DFT results

We ran HSEsol on Cs2BaSnI6 (#123) and found that its formation enthalpy is -1.38 eV per atom.
When NaLiOs2O6 (Pc) is calculated with r2SCAN, the formation enthalpy is -1.45 eV per atom.
When TlAgF3 (#140) is calculated with r2SCAN, the formation enthalpy is -1.60 eV per atom.
When BC2N (Pmm2) is calculated with r2SCANh, the formation enthalpy is -0.16 eV per atom.
When Rb3Ag3P2 (#166) is calculated with HSE06, the formation enthalpy is -0.35 eV per atom.
We ran PBEsol on KCoO2 (#122) and found that its formation enthalpy is -1.24 eV per atom.
When alpha-GeTe (R3m) is calculated with rev-vdW-DF2, the formation enthalpy is -0.10 eV per atom. Measurements on it find a formation enthalpy of -7.8 kcal/mol (298 K).
When BeP2O6 (beryllium metaphosphate) (#5) is calculated with r2SCAN, the formation enthalpy is -2.50 eV per atom.
When LaB2O4Cl (#5) is calculated with r2SCAN, the formation enthalpy is -2.96 eV per atom.
We ran r2SCAN+rVV10 on Na4CuO4 (#63) and found that its formation enthalpy is -1.11 eV per atom.
We ran r2SCAN+U on Na2MnCl6 (#14) and found that its formation enthalpy is -1.49 eV per atom.
When TlCu2Br3 (#63) is calculated with HSEsol, the formation enthalpy is -0.61 eV per atom.
We ran PBE on Li6Rh3Si (#187) and found that its formation enthalpy is -0.24 eV per atom.
We ran r2SCAN on YNi8BeSi4 (#140) and found that its formation enthalpy is -0.63 eV per atom.
When FeCo4Al3 (#229) is calculated with r2SCAN, the formation enthalpy is -0.43 eV per atom.
When MoP2O7 (#4) is calculated with r2SCAN, the formation enthalpy is -2.21 eV per atom.
We ran PBE on Li8Pb3 (#166) and found that its formation enthalpy is -0.33 eV per atom.
We ran PBE on chalcopyrite silver aluminum sulfide and found that its formation enthalpy is -0.77 eV per atom.
When NaBiTi2O6 (sodium bismuth titanate) (#99) is calculated with r2SCAN+rVV10, the formation enthalpy is -2.69 eV per atom.
We ran PBE on KF·2H2O (Pmc21) and found that its formation enthalpy is -1.46 eV per atom. Experimentally, it has a formation enthalpy of -1163 kJ/mol for KF(H2O)2.
We ran r2SCAN on InSb (indium antimonide) (#123) and found that its formation enthalpy is -0.07 eV per atom. In experiments on InSb (F-43m), the formation enthalpy is -30.5 kJ/mol.
When Ti4FeSi3 (#140) (no spin) is calculated with r2SCAN, the formation enthalpy is -0.68 eV per atom.
We ran HSE06 on KTlF4 (#152) and found that its formation enthalpy is -2.25 eV per atom.
When Pa2UGe (#123) is calculated with r2SCAN, the formation enthalpy is -0.29 eV per atom.